DFT results

We ran PBE on a 2D sheet of OSn and found that its VBM depth below vacuum is 5.26 eV. We ran BLYP on tetragonal Ag2CaO4Si (I-42m, #121) (remark: doubtful: the gap is so narrow that the bands may be crossed or inverted) and found that its calculated minimum vertical band gap is 1.140 eV. We ran PBE on a 2D sheet of GeS5SeSn2 (remark: doubtful) and found that its VBM depth below vacuum is 6.58 eV. We ran PBE on W and found that its electronic DOS in a window of about ±0.2 eV centered on the Fermi energy is 0.449 states/eV per atom, its ⟨v_F⟩ is 7.993 10⁵ m/s, its G_H is 148.3 GPa, its polycrystalline Young's modulus (Hill) is 383.1 GPa, its C11 is 513.0 GPa and its C12 is 202.7 GPa. Experimentally, it has a shear modulus of 151.4 GPa (single crystal, 298 K, same in all directions), a Young's modulus of 390 GPa (fibre, tensile), a C11 of 501 GPa (bcc, single crystal, 298 K) and a C12 of 199 GPa (single crystal, 298 K). We ran GFN1-xTB (tight binding) on wurtzite AsGa and found that its G_H is 28.91 GPa, its polycrystalline Young's modulus (Hill) is 73.67 GPa, its C11 is 96.62 GPa, its C12 is 36.65 GPa, its C13 is 26.48 GPa and its C33 is 117.3 GPa. Experimentally, AsGa (F-43m) has a shear modulus of 47 GPa (polycrystal, 298 K). Experimentally, AsGa (zincblende, F-43m) has a Young's modulus of 120 GPa. We ran r²SCAN on cubic Fe2Ni (Fm-3m, #225) and found that its electronic DOS in a window of about ±0.2 eV centered on the Fermi energy is 0.760 states/eV per atom, its ⟨v_F⟩ is 3.508 10⁵ m/s, its spin polarization P close to the Fermi level is -66.15 % and its highest spin moment of any atom is 3.077 μ_B. We ran revTPSS on a 2D sheet of InS (+1.6% in-plane biaxial strain) and found that its calculated bandgap energy is 1.84 eV. When trigonal AsClTi (P3m1, #156) (biaxially strained by +2% in the (0001) plane) is calculated with HSE06, the calculated bandgap energy is 1.49 eV. When arsenopyrite AsFeS ((100)-plane biaxial strain: +2%, cell clamped out of plane) is calculated with PBEsol, the calculated minimum vertical band gap is 0.849 eV. In experiments on unstrained AsFeS (P21/c), the band gap is 0.78 eV. When chalcopyrite CuGaSe2 (-1% uniaxial deformation along [001]) is calculated with PET-OMAD-S+D3(BJ) (machine-learned potential), the volume per atom is 20.7 Å³/atom. In the lab, unstrained CuGaSe2 (I-42d) shows a volume of 21.76 Å³/atom (293 K, diffraction). When hexagonal CHf (P63mc, #186) is calculated with PET-OMat-S (machine-learned potential), the volume per atom is 15.3 Å³/atom. When rhombohedral O2Sb2Te (R3m, #160) is calculated with HSE06@PBE, the calculated bandgap energy is 0.65 eV.